LiAl(SeO4)2 (C2, #5) was studied in r2SCAN meta-GGA, where its net spin moment equals 0.00 μ_B/atom.

Within r2SCAN+U, the (110) surface of MnFeF5 (Cmcm) is found to have a surface energy of 0.49 J/m².

Cu3In2Sb4 (P3) was studied in r2SCAN+rVV10, where its cell volume per atom equals 25.7 Å^3/atom.

CaSc2O4 (Cmcm, #63) was studied in r2SCAN meta-GGA, where its cell volume per atom equals 11.8 Å^3/atom. In experiments on CaSc2O4 (Pnma), the volume is 11.80 Å³/atom (diffraction).

Within r2SCAN meta-GGA, Ca3SnO4 (P21/m) is found to have a D_calc of 3.88 g/cm3, an energy relative to competing phases of 114 meV atom⁻¹ and a cohesive energy of 5.30 eV atom⁻¹.

YVO3 (Pnma, #62) was studied in r2SCAN+U, where its shear modulus G equals 94 GPa and its E equals 243 GPa.

Within UppASD on a fit to orders in HSE06, Fe2TcO5 (P-3c1, #165) (couplings: orders-hse06, transition: Néel, kelvin: 300) is found to have a frequency at the top of the magnon spectrum at room temperature of 68.4 THz, a highest-energy magnon linewidth at room temperature of 6.1 THz and a T_N used for spin dynamics of 908 K.

Within r2SCAN+U, CuCoInO4 (P21/c) is found to have a largest site-resolved magnetic moment of 2.79 μB, a magnetization of 0.00 T and a FM stabilisation energy against the most favourable competing order of -70 meV per magnetic atom.